{"formula": "C1 Ge13 Si2", "sg": "P3m1", "xc": "hybrid DFT (HSE06)", "calculated bandgap [eV]": 0.0}
{"formula": "Ag1 Ir6 Ni1", "sg": "P4/mmm", "xc": "hybrid DFT (HSE06)", "aggregate shear-wave velocity V_S [km/s]": 2.524, "Θ_D (elastic) [K]": 348.1}
{"formula": "C10H5Cl2NO2", "sg": "P-1", "xc": "PBE0", "calculated minimum vertical band gap [eV]": 4.626}
{"formula": "Ag1 Cu1 Rb2 Te2", "sg": "P-6m2", "case": "fixed K2AgCuTe2 cell", "xc": "mBEEF", "electron effective mass m* [m_e]": 0.12}
{"formula": "Co1 Ge2 Pd3", "sg": "P3m1", "case": "fixed CoNi3Ge2 cell", "xc": "DFT (PBEsol)", "mean nearest-neighbour (NN) spacing [angstrom]": 2.335, "mean first-shell distance at the Pd site [angstrom]": 2.571}
{"formula": "Fe1 V2", "sg": "I4/mmm", "xc": "DFT (r2SCAN)", "remark": "doubtful", "stiffness matrix element C12 [GPa]": 87.97, "stiffness matrix element C13 [GPa]": 97.50, "stiffness matrix element C33 [GPa]": 300.8, "stiffness matrix element C44 [GPa]": 103.9, "maximum local spin moment [Bohr magnetons]": 2.044, "Voigt-Reuss-Hill Poisson ratio ν_VRH": 0.248}
{"formula": "Cu2 S5 Sc2", "sg": "P4_2/m", "xc": "hybrid DFT (HSE06)", "calculated bandgap [eV]": 0.0}
{"formula": "Fe1 Rh2 S4", "sg": "P-1", "xc": "hybrid DFT (HSE06)", "remark": "doubtful: the result may owe much to the strain of another method's geometry", "N(E) within ~0.4 eV of E_F [states/eV per atom]": 0.119, "maximum local spin moment [Bohr magnetons]": 1.744}
{"formula": "Mo3 Nb1 Ta1 Ti1", "sg": "P2/m", "xc": "DFT (PBEsol)", "N(E) within ~0.4 eV of E_F [states/eV per atom]": 0.952}
{"formula": "potassium ferrate(V) (K3FeO4)", "sg": "I4/mmm", "xc": "DFT (PBEsol)", "remark": "doubtful", "harmonic average of the effective mass of holes over crystal directions [m_e]": 1.700}
{"formula": "As5 Ga2 In3", "sg": "C2", "case": "biaxial ε_∥ = -1.2%, (100) plane", "xc": "PET-OMat-S (machine-learned potential)", "V/N [Å3/atom]": 27}
{"formula": "BaPtBiO6", "sg": "P312", "xc": "SevenNet-0 (machine-learned potential)", "stiffness matrix element C44 [GPa]": 30.63, "Voigt-Reuss-Hill Poisson ratio ν_VRH": 0.337, "longitudinal wave velocity of the polycrystalline aggregate [km/s]": 4.175, "aggregate shear-wave velocity V_S [km/s]": 2.069, "Θ_D (elastic) [K]": 268.7}
{"formula": "C4H6N6O3", "sg": "C2/c", "case": "2 GPa", "xc": "HSE06+D3", "V/N [Å3/atom]": 9, "expt.": "C4H6N6O3 (C2/c) at ambient pressure: volume = 9.76 Å³/atom (100 K, diffraction)"}
{"formula": "Au1 Cl6 Cu1 K2", "sg": "I4/mmm", "xc": "AM05", "remark": "doubtful: it includes the strain energy of another functional's geometry", "E_form [eV per atom]": -1.0}
{"formula": "BaHOI", "sg": "P63mc", "xc": "MS-B86bl", "E_form [eV per atom]": -1.8}
{"formula": "In1 Pt2", "sg": "P6_3/mmc", "case": "biaxial ε_∥ = +1%, (0001) plane", "xc": "WC", "V/N [Å3/atom]": 17}
{"formula": "B2 RuAl", "sg": "Pm-3m", "case": "-0.8% biaxial strain in the (110) plane", "xc": "DFT (r2SCAN)", "N(E) within ~0.2 eV of E_F [states/eV per atom]": 0.737, "average Fermi velocity [10⁵ m/s]": 5.923, "strain energy [meV per atom]": 2.311, "average of the two in-plane principal stresses (tension taken as positive) [GPa]": -3.596}
{"formula": "K1 Na1 Rb1 Sb1", "sg": "P6_3mc", "xc": "SevenNet-l3i5 (machine-learned potential)", "modulus of rigidity (Hill average) [GPa]": 7.16, "Young's modulus (Voigt–Reuss–Hill average) [GPa]": 18.26, "stiffness matrix element C11 [GPa]": 25.93, "stiffness matrix element C12 [GPa]": 11.68, "stiffness matrix element C13 [GPa]": 7.39, "stiffness matrix element C33 [GPa]": 19.59}
{"formula": "nitrogen (N)", "sg": "Immm", "xc": "MS0", "electron effective mass m* [m_e]": 2.27}
{"formula": "Ca3 Hf1 O7 Ti1", "sg": "I4mm", "case": "8 GPa", "xc": "LAK", "electron effective mass m* [m_e]": 0.71}
{"formula": "Ni6 Pd1", "sg": "C2/m", "xc": "PET-OMat-S (machine-learned potential)", "lowest q = 0 optical phonon frequency ν_opt (minus sign if imaginary) [cm-1]": 113.0}
{"formula": "Se4 V1 Zn2", "sg": "I-4", "xc": "MGGAC", "net spin moment [μ_B/atom]": 0.1}
{"formula": "Al3 S4", "sg": "Cmmm", "xc": "DFT (PBEsol)", "N(E) within ~0.2 eV of E_F [states/eV per atom]": 0.137, "modulus of rigidity (Hill average) [GPa]": 51.33, "Young's modulus (Voigt–Reuss–Hill average) [GPa]": 126.0, "Voigt-Reuss-Hill Poisson ratio ν_VRH": 0.228, "longitudinal wave velocity of the polycrystalline aggregate [km/s]": 7.131, "aggregate shear-wave velocity V_S [km/s]": 4.234}
{"formula": "VWCr4", "sg": "Pmma", "xc": "PET-OMat-S (machine-learned potential)", "bulk modulus B_0 [GPa]": 228}